DFT results

crystal & symmetry & system & experiment & theory & remark & result \\
\hline
In$_{5}$AlP$_{5}$As & P3m1, trigonal & uniaxial strain ε = +2.4% along [1$\bar{1}$00] & - & DFT-PBEsol & - & average Poisson strain -0.649 % \\
CoNiCu$_{2}$ & Cmmm, orthorhombic & - & - & DFT-PBE & - & V/N 11.4 Å³/atom \\
β-quartz silica & - & (0001) plane strained biaxially by +2%, remaining dimensions unchanged & - & PET-OMAD-S (machine-learned potential) & - & total energy per atom referenced to zero strain 9.268 meV/atom; ⟨σ$_{∥}$⟩ (tension positive) 5.237 GPa \\
ZrSiCSn & Pmn2$_{1}$, orthorhombic & - & - & DFT-PBEsol & - & heat of formation 0.04 eV/atom \\
BaSrRuO4 & I4mm & -4.5% biaxial strain in the (001) plane, other dimensions held & - & DFT-PBE & - & near-Fermi-level density of states (DOS, window half-width ≈ 0.2 eV) 0.387 states/eV per atom; total energy per atom referenced to zero strain 68.78 meV/atom; ⟨σ$_{∥}$⟩ (tension positive) -19.63 GPa \\
TiGeO$_{4}$ & P$\bar{4}$2$_{1}$m, tetragonal & - & - & DFT-PBE & without LO-TO splitting & highest-frequency Γ mode without LO–TO splitting 773 cm-1 \\
Nb$_{4}$SiCN$_{2}$ & C2/m, monoclinic & (001) biaxial strain, ε = +4.5% & - & DFT-PBEsol & - & near-Fermi-level density of states (DOS, window half-width ≈ 0.2 eV) 0.465 states/eV per atom \\
TiSnS$_{3}$Se & P3m1, trigonal & - & - & PET-OMat-S+D3(BJ) (machine-learned potential) & - & min. optical phonon freq. at Γ (imag. as negative) 26.21 cm-1 \\
wurtzite CdTe & P63mc & - & CdTe (F-43m): volume = 34.01 Å³/atom (diffraction) & PET-OMAD-S (machine-learned potential) & - & V/N 34.3 Å³/atom \\
Zr$_{10}$NiSnSb$_{4}$ & I422, tetragonal & - & - & DFT-PBE & - & heat of formation -0.63 eV/atom \\
WVS₄ & P6̄m2 & biaxially strained by -3% in the (0001) plane & - & PBE+D3(BJ) & - & V/N 16.1 Å³/atom \\
AlB3N4 & Imm2 & at 8 GPa & - & PBE+D3(BJ) & - & longest Al–X distance (X = first-shell neighbor) 1.683 Å; volumetric change -13.90 % \\
Ni3N & P6322 & - & - & DFT-r2SCAN & - & V/N 9.6 Å³/atom \\
PdNi$_{5}$Al$_{6}$ & C2/m, monoclinic & (010) biaxial strain, ε = +0.75% & - & DFT-PBEsol & - & near-Fermi-level density of states (DOS, window half-width ≈ 0.4 eV) 0.409 states/eV per atom; total energy per atom referenced to zero strain 0.515 meV/atom; ⟨σ$_{∥}$⟩ (tension positive) 1.168 GPa \\
Co$_{3}$NiSi$_{8}$ & C2/m, monoclinic & - & - & DFT-PBE & - & smallest first-neighbour distance of silicon 2.305 Å; longest Si–X distance (X = first-shell neighbor) 2.356 Å \\
GST124 (GeSb$_{2}$Te$_{4}$) & - & 2D slab & - & MS2 & doubtful & VBM depth below vacuum 5.10 eV \\